Calculated properties

TaRh2Al (P4/mmm), -2% uniaxial strain along [110] by rev-vdW-DF2 → volume per atom 14.4 Å^3/atom
Ta₂W₅ (C2/m, no. 12) by r²SCAN → volume per atom 16.4 Å^3/atom
Ir₃Si (Fm-3m, no. 225) by r²SCAN → volume per atom 14.2 Å^3/atom
SC16 GaAs (Pa-3) by MACE-MPA-0 (machine-learned potential) → volume per atom 22.1 Å^3/atom; vs experiment: GaAs (F-43m): volume = 22.59 Å³/atom (diffraction)
In2Ga3P4Sb (R3m) by r²SCAN → volume per atom 24.1 Å^3/atom
Ti₂Ag₃ (I4/mmm, no. 139), at a pressure of 5 GPa by HSEsol → volume per atom 16.1 Å^3/atom
Cd₂Hg₂Se₃Te (P3m1, no. 156) by GGA-PBEsol → volume per atom 29.9 Å^3/atom
Al₂NP (R3m, no. 160) by WC → volume per atom 15.0 Å^3/atom
Cu₆InSn (P-6m2, no. 187) by GGA-PBEsol → volume per atom 13.7 Å^3/atom
C8H24Cl2CuN4O8 (P-1) by r²SCAN+rVV10 → volume per atom 8.4 Å^3/atom; vs experiment: volume = 9.29 Å³/atom (297 K, diffraction)
NaHgPbSb (F-43m, no. 216) by DFT-LDA → volume per atom 26.1 Å^3/atom
wurtzstannite Cu₂ZnSiSe₄, at a pressure of 1.5 GPa by r²SCAN → volume per atom 20.7 Å^3/atom
KNaSr₂Cl₆ (R3, no. 146) by PET-OMat-S+D3(BJ) (machine-learned potential) → volume per atom 30.7 Å^3/atom
high quartz (SiO₂) by MACE-MPA-0 (machine-learned potential) → volume per atom 14.0 Å^3/atom; vs experiment: volume = 13.23 Å³/atom (diffraction)
CdFeRh₄Al₂ (P4/mmm, no. 123) by GGA-PBEsol → volume per atom 13.8 Å^3/atom
HfZrCu2Ga2 (P-6m2) by MACE-MPA-0 (machine-learned potential) → volume per atom 16.4 Å^3/atom
CrP₂ (P-6m2, no. 187) by GGA-PBEsol → volume per atom 13.9 Å^3/atom
TaNbWMo (P4/nmm, no. 129) by r²SCAN → volume per atom 16.8 Å^3/atom
Cd₃Zn₂Se₄Te (R3m, no. 160) by r²SCAN → volume per atom 27.5 Å^3/atom
C₃H₁₂GaN (R3m, no. 160), at a pressure of 8 GPa by DFT-LDA → volume per atom 6.4 Å^3/atom; vs experiment: C3H12GaN (R3m) at ambient pressure: volume = 9.78 Å³/atom (150 K, diffraction)
Ge₃Si₄C₃ (R3m, no. 160), ε_[11-20] = +3%, uniaxial by GGA-PBEsol → volume per atom 15.0 Å^3/atom
Hf3NbCN2 (Imm2), -1% uniaxial strain along [001] by PET-OMAD-S (machine-learned potential) → volume per atom 12.8 Å^3/atom
Pb₂STe (Cm, no. 8) by HSE → volume per atom 30.6 Å^3/atom
PbSb₃ (R-3m, no. 166) by GGA-PBEsol → volume per atom 30.6 Å^3/atom
In₂Te (Cmcm, no. 63) by r²SCAN → volume per atom 30.8 Å^3/atom
Sn₂Ge₃C (Cm, no. 8) by SevenNet-0 (machine-learned potential) (remark: doubtful: it relaxed to a cell whose proportions differ from the given one's by over 8%) → volume per atom 22.5 Å^3/atom
FeSi-type CrSi, biaxially strained by -1.5% in the (111) plane by PET-OMAD-S (machine-learned potential) → volume per atom 11.5 Å^3/atom; vs experiment: unstrained CrSi (P213): volume = 12.33 Å³/atom (diffraction)
Nb5Mo3 (P4/mmm), at 15 GPa by r²SCAN → volume per atom 16.0 Å^3/atom
BaSrTiSe₄ (P2₁/m, no. 11) by GGA-PBEsol → volume per atom 29.1 Å^3/atom
Ag5Au3 (P2/m) by r²SCAN+rVV10 → volume per atom 17.0 Å^3/atom
Ca₂CdSn (Fm-3m, no. 225) by GGA-PBEsol → volume per atom 26.8 Å^3/atom
C9H9ClN2O2 (P-1), +2.4% biaxial strain in the (001) plane by r²SCAN+D3(BJ) → volume per atom 9.8 Å^3/atom; vs experiment: unstrained C9H9ClN2O2 (P-1): volume = 10.20 Å³/atom (298 K, diffraction)